Simulation summary

When tetragonal O1 S2 Y2 (P4/nmm) is calculated with rVV10, the mean atomic volume is 20.9 Å³ per atom. Experiment gives O1 S2 Y2 (P21/c) a volume of 19.20 Å³/atom (293 K, diffraction).
When TiNbRu3Al3 (Pmm2) is calculated with r2SCAN, the mean atomic volume is 14.8 Å³ per atom.